DFT results

Crystal  Space group  Case  Method  Remark  Calculated bandgap energy [eV]  measured
Mo$_3$Al  Fm$\bar{3}$m  -  WC  -  0.00  Mo3Al (Pm-3n): band gap = 0 eV (a metal, no gap)
YScO$_3$  R3c  -  GGA-PBEsol  doubtful  4.57  YScO3 (amorphous): band gap = 6.0 eV (film)
Cd$_2$SnS$_2$Se  P3m1  -  HSE  -  0.00  -
InAlO$_3$  Cc  [010] axis strained uniaxially by -1.5%  PBE+D3  -  2.21  -
CdSnS2  P4mm  at 1 GPa  SCAN  -  0.00  -
Ru$_3$RhN  Pm$\bar{3}$m  -  DFT-LDA  -  0.00  -
Al$_6$PAs$_3$Sb$_2$  P3m1  (10$\bar{1}$0) in-plane biaxial strain of +1.6%, no out-of-plane cell relaxation  HSE06@PBE  -  0.83  -
zinc-blende BeSe  F$\bar{4}$3m  shear strain of +3% between the [110] and [001] directions  GGA-PBEsol  -  2.32  unstrained BeSe (F-43m): band gap = 4.0 eV
In$_2$GaAlP$_4$  Cm  -2% equibiaxial strain in (001)  HSEsol  -  1.97  unstrained Al0.25Ga0.25In0.5P (alloy, F-43m): band gap = 2.25 eV (disordered alloy, at direct-indirect crossover composition)
NaScNb2O6  P4/mmm  -  GGA-PBEsol  -  0.00  -
K$_2$MgCrF$_6$  I4/mmm  under an applied pressure of 5 GPa  AM05  -  0.56  -
SnO  Cmce  optimized from Cmce configuration 1  HSE03  -  1.87  SnO (P4/nmm): band gap = 0.7 eV (indirect, approximate)